First-principles data

- rock-salt TaC (Fm-3m): GGA-PBE volume per atom 11.2 Å^3/atom [expt.: volume = 11.04 Å³/atom (diffraction)]
- InAlNSb (R3m, no. 160), Se_{N}, with 25% selenium: r²SCAN density of states within about 0.4 eV of the Fermi energy 0.176 states/eV per atom